{"formula": "Ho3Tl5", "sg": "Cmcm", "xc": "r²SCAN", "nearest neighbours (Ho–Tl) [Å]": 3.07}
{"formula": "orthorhombic Ca2GaSbSe5", "sg": "Cmc2_1", "case": "for T = 300 K", "xc": "r²SCAN+rVV10", "lattice thermal conductivity (a) [W/(m K)]": 1.5, "lattice thermal conductivity (b) [W/(m K)]": 0.62, "lattice thermal conductivity (c) [W/(m K)]": 0.76}
{"formula": "monoclinic MnSbSe4", "sg": "C2/m", "case": "for T = 300 K", "xc": "r²SCAN+rVV10", "median speed (heat carriers along the best direction) [km/s]": 1.8, "median lifetime (heat carriers along the best direction) [ps]": 16}
{"formula": "O3-NaRhO2", "xc": "r²SCAN", "volume [Å³ per atom]": 10.7, "expt.": "volume = 10.75 Å³/atom (diffraction)"}
{"formula": "monoclinic HfO2", "sg": "P21/c", "xc": "r²SCAN", "vibrational free energy (50 K) [meV/atom]": 68, "vibrational free energy (100 K) [meV/atom]": 67, "vibrational free energy (200 K) [meV/atom]": 59, "vibrational free energy (298 K) [meV/atom]": 43, "vibrational free energy (600 K) [meV/atom]": -41, "vibrational free energy (1000 K) [meV/atom]": -207}
{"formula": "triclinic CsSbO(OH)4", "sg": "P-1", "xc": "r²SCAN", "rms displacement at 298 K (Cs, a) [Å]": 0.155, "rms displacement at 298 K (Cs, b) [Å]": 0.152, "rms displacement at 298 K (Cs, c) [Å]": 0.140, "rms displacement at 298 K (Sb, a) [Å]": 0.132, "rms displacement at 298 K (Sb, b) [Å]": 0.128, "rms displacement at 298 K (Sb, c) [Å]": 0.101}
{"formula": "orthorhombic NaCdVO4", "sg": "Cmcm", "xc": "r²SCAN", "remark": "has imaginary modes", "most imaginary phonon frequency [cm-1]": -13, "highest phonon frequency [cm-1]": 927, "highest longitudinal phonon frequency at gamma [cm-1]": 927}
{"formula": "chalcopyrite magnesium germanium diphosphide", "case": "electrons", "xc": "HSE06 + spin-orbit coupling", "highest power factor over relaxation time (with a coefficient of at least 100 microvolt per K, 600 K) [×10¹⁰ W/(m K² s)]": 32}
{"formula": "monoclinic LiLa2TaO6", "sg": "P2_1/c", "xc": "r²SCAN", "rms displacement along one axis at 0 K (Li) [Å]": 0.094, "rms displacement along one axis at 0 K (La) [Å]": 0.035, "rms displacement along one axis at 0 K (Ta) [Å]": 0.028, "rms displacement along one axis at 0 K (O) [Å]": 0.059}
{"formula": "tetragonal Na5TlF8", "sg": "I-4", "xc": "r²SCAN", "isochoric specific heat at 298 K [J/(g K)]": 0.665}
{"formula": "monoclinic Ba2FeScO5", "sg": "P2_1/m", "xc": "r²SCAN+U", "mean on site force constant (Ba) [N/m]": 100, "mean on site force constant (Fe) [N/m]": 359, "mean on site force constant (Sc) [N/m]": 238, "mean on site force constant (O) [N/m]": 155}
{"formula": "BiCdS2Br", "sg": "C2/m", "xc": "r²SCAN", "calculated least direct gap with spin-orbit coupling [eV]": 1.72}
{"formula": "orthorhombic ordered AgTe0.5S0.5", "sg": "Cmc2_1", "case": "electrons", "xc": "HSE06 + spin-orbit coupling", "highest power factor over relaxation time (with a coefficient of at least 100 microvolt per K, 900 K) [×10¹⁰ W/(m K² s)]": 35}
{"formula": "orthorhombic PrSn2", "sg": "Cmmm", "xc": "r²SCAN", "root mean square Fermi speed [×10⁶ m/s]": 0.73, "coupling weighted logarithmic mean phonon energy [meV]": 9.1, "coupling weighted root mean square phonon energy [meV]": 11, "lambda times mean square phonon energy [meV²]": 57, "phonon energy below which half of lambda lies [meV]": 9.5, "highest phonon energy [meV]": 20}
{"formula": "Sr2CuRuO6", "sg": "Cm", "xc": "r²SCAN", "remark": "may be too low, without LO-TO splitting", "highest phonon frequency [cm-1]": 694}
{"formula": "Mg2SeS", "sg": "P3m1", "xc": "r²SCAN", "remark": "signs depend on the cell's orientation", "second-harmonic coefficient (d31) [pm/V]": 0.99, "second-harmonic coefficient (d33) [pm/V]": -0.25, "second-harmonic coefficient (d22) [pm/V]": 0.00}